DFT results

According to SevenNet-0+D3(BJ) (machine-learned potential), CdMnSe2 [R3m] (remark: not the ground state) has a bulk modulus B of 51 GPa.

According to DFT-r2SCAN, TiWO5 [C2/c] has a calculated lowest direct band-gap energy E_dir of 2.661 eV.

At the PET-MAD-S 1.6 (machine-learned potential) level, Cu6Ta7 [R-3m] (remark: without LO-TO splitting) shows a highest Γ-point phonon frequency of 298 cm^-1.

According to DFT-PBEsol, Al8Sn [I4/mmm] (remark: without LO-TO splitting) has a highest Γ-point phonon frequency of 278 cm^-1.

At the DFT-HSE06 level, Pd2Se3 [Cmcm] shows a calculated bandgap of 0.97 eV.

At the DFT-HSE06 level, BGa3InP5 [R3m] (-1.5% biaxial strain in the (11-20) plane) shows an atomic volume of 19.2 Å^3/atom.

At the MACE-MPA-0 (machine-learned potential) level, AlMoV2 [P42/mmc] shows a formation enthalpy of -0.18 eV per atom.

At the GW (G0W0 from r2SCAN) level, Cu2S4SiSr [I-4] shows a calculated bandgap of 2.22 eV. In the lab, Cu2S4SiSr (P3121) shows a band gap of 3.04 eV (powder, 295 K, diffuse reflectance).

According to DFT-r2SCAN, A15 Cr3Os has a ρ of 11.79 g/cm^3, a mean nearest-neighbor separation of 2.369 Å, an a-axis length of 4.603 Å and an average distance from the Os site to its 12 nearest neighbors of 2.573 Å. When it is measured, a = 4.677 Å (Cr3Si type).

According to evGW@r2SCAN, 4H-CGe (-4.5% uniaxial strain along [0001], other dimensions held) has a calculated bandgap of 2.72 eV.

At the HSE12 level, C20H8N2S4 [P21] (at 3 GPa) shows a calculated lowest direct band-gap energy E_dir of 2.464 eV.

According to r2SCAN+SOC, GeSiY [P-6m2] (P-6m2 order with 100% unlike pairs) has a formation enthalpy of -0.50 eV per atom.

According to DFT-r2SCAN, LaMoN3 [P21/m] (remark: doubtful) has a harmonic average of the effective mass of holes over crystal directions of 1.084 mₑ.

At the DFT-PBEsol level, HgTe [F-43m] shows an a-axis length of 6.512 Å, a ρ of 7.894 g/cm^3 and a mean nearest-neighbor separation of 2.820 Å. Experimentally, HgTe (F-43m) has a = 6.461 Å (zinc-blende) and a density of 8.17 g/cm³.

At the DFT-PBEsol level, Ti4AuTl3 [P4/mmm] (remark: without LO-TO splitting) shows a highest Γ-point phonon frequency of 223 cm^-1.

At the OFR2 level, CrIr3 [Pm-3m] (+2.25% shear strain between [110] and [001]) shows a N(E) within ~0.2 eV of E_F of 0.706 states/eV per atom, a mean magnitude of the group velocity on the Fermi surface of 5.774 10⁵ m/s, a near-E_F spin polarization of 40.24 %, a maximum local spin moment of 1.926 Bohr magnetons, an E_strain of 6.016 meV atom⁻¹ and a shear stress τ of 6.268 GPa.